- ScAlCO (P63mc): BSE on r2SCAN linear dichroism in C K-edge XAS 1.40 Mb, E_CBM − E_peak for the first C K-edge XANES peak (BSE) -0.7 eV
- awaruite (FeNi₃): r²SCAN bulk modulus K 210 GPa
- HgP₂ (P6₃/mmc, No. 194), temperature: 600, bands: hse06, carriers: holes, doping: 21: strained cells' levels (r2SCAN, without spin-orbit coupling) deformation potential E_def of the valence band 3.9 eV
- In₂AlN₃ (Cmc2₁, No. 36): TASK theoretical offset of the lowest direct gap above the band gap from the TASK meta-GGA 0.00 eV
- GaSe (P63mc), temperature: 300, grain: 20: Boltzmann equation in PET-MAD, on a structure that the potential relaxed and DFT didn't average κL at 300 K (MLIP, BTE) 20.53 W/m-K, lattice contribution to the thermal conductivity at 300 K, maximum over all directions (Boltzmann transport, machine-learnt potential) 30.16 W/m-K, lattice contribution to the thermal conductivity at 300 K, minimized over direction (Boltzmann equation, ML interatomic potential) 1.28 W/m-K, max/min LTC anisotropy at 300 K (MLIP-BTE) 23.64, orientation-averaged phonon thermal conductivity at 300 K excluding phonon-isotope scattering (BTE with MLIP force constants) 21.64 W/m-K, mean relative phonon linewidth at 300 K (BTE, machine-learning potential) 0.70 % [lab value: GaSe (P-6m2): thermal conductivity = 16.2 W/(m K) (single crystal, in the basal plane, 300 K, read from curves of Guseinov & Rasulov 1966)]
- Ag₂ZnGeTe₄ (I4̄, No. 82), temperature: 600, bands: hse06, carriers: holes, doping: 19: phonons at Γ and the response to a field (r2SCAN) static relative permittivity supplied to AMSET 13.9, effective polar-optical-phonon (POP) energy 19 meV
- Co2Si-type Sr₂Ge: harmonic phonons in HSE06 (as a correction to r2SCAN's) first moment of the normalized HSE06 phonon DOS 102 cm^-1, HSE06 zero-point energy 18.9 meV/atom, minimum phonon frequency over cell-doubling q-points from HSE06 (negative values denote imaginary frequencies) 32 cm^-1, highest phonon wavenumber from the HSE06 hybrid functional 168 cm^-1, HSE06 rms displacement of Ge along one axis at 0 K 0.0491 Å, HSE06 mean force constant of Ge 58 N/m
- Hf₂InC MAX phase: Ziman's formula (on r2SCAN's electron-phonon coupling, with PBEsol's spin-orbit correction) temperature coefficient of the phonon-limited resistivity at 300 K (r2SCAN, with any spin-orbit correction) 0.385 % per K
- HfZn₂Ga(221) surface (P4/mmm, No. 123): r2SCAN+rVV10 γ_surf 2.09 J m-2
- MnTa₂S₄ (P3̄m1, No. 164): r2SCAN+rVV10 maximum local magnetic moment 3.94 Bohr magnetons, μ_0M_s 0.00 T, abs((N_↑ − N_↓)/(N_↑ + N_↓)) at EF 0.00 %, magnetic energy difference ΔE = E_other − EFM (lowest-energy other order) -77 meV per magnetic atom
- Sc3Bi2Te (C2/m): r2SCAN+rVV10 cell volume per atom 26.3 Å3/atom
- MgBeSi2As4 (I-4): r2SCANh, of the electrons alone, at long wavelengths n_max − n_min 0.056, refraction index 2.978
- Mg₃Ni₄Al₂(0001) surface (P3̄m1, No. 164): r²SCAN γ_surf 0.91 J m-2
- Mg₂ZnS₃ (Cmc2₁, No. 36): r²SCAN ε_elec from r2SCAN 4.22
- Ca3Sn2O7 (Cmc21): r2SCANh formation energy from the elements -2.61 eV per atom
- Ca3(BO3)P (P63/mmc): HSE06 theoretical Eg^dir 3.35 eV